crystal & symmetry & theory & remark & result & expt. \\
\hline
rock-salt CrN & - & r2SCAN & not the ground state & magnetic moment 1.47 μB per atom & - \\
NiTi & No. 166 & MACE-MPA-0 (machine-learned potential) & - & average volume per atom 13.7 Å3/atom & NiTi (P21/m): volume = 13.68 Å³/atom (diffraction) \\